Computed values

Experiment gives Al6C3N2 (R-3m) a volume of 11.08 Å³/atom (diffraction). At the HSE06 level, Al6C3N2 (space group R-3m) shows a mean atomic volume of 10.8 Å³/atom.